Compound; Symmetry; System; Theory; Remark; Result; measured
Ba-La-Au-Zn compound BaLaAu₂Zn₂; P-3m1; -; OFR2; doubtful: it includes the strain energy of another functional's geometry; formation energy from the elements -0.63 eV per atom; -
beta-iron disilicide; -; Ag(Fe) (site 2 of 2), 1 out of 8; GGA-PBEsol; -; theoretical E_LUMO − E_HOMO 0.000 eV; -
AtFPb; -; free-standing 2D crystal; GGA-PBEsol; -; "theoretical maximum gap around the Fermi energy 1.650 eV; theoretical E_LUMO − E_HOMO 1.650 eV"; -
SrThBr₆ (strontium thorium bromide); Pmma; -; rev-vdW-DF2; doubtful: it includes the strain energy of another functional's geometry; formation energy from the elements -2.16 eV per atom; -
Li3TaO4; P2/c; N substituting for O (5-fold site), 1 in 16; HSE06; doubtful; "theoretical maximum gap around the Fermi energy 2.885 eV; total spin moment ms of the cell 1 Bohr magnetons"; undoped Li3TaO4 (alloy, Fm-3m): band gap 4.65 eV
C15 LaRh₂; -; -; LDA (VWN); doubtful: the average over energy may be far from the value at the Fermi level itself, and can even change the other way; average DOS within approximately ±0.4 eV of the Fermi level 0.764 states/eV per atom; -
BaLaAlS₄ (barium lanthanum aluminum sulfide); P2₁/m; Gd(La), 1 out of 4; r²SCAN; -; "theoretical maximum gap around the Fermi energy 2.191 eV; theoretical E_LUMO − E_HOMO 2.191 eV"; -
CoSe2; Fd-3m; (001) surface, 7.2 Å film; v2-sregTM; -; average DOS within approximately ±0.2 eV of the Fermi level 0.807 states/eV per atom; -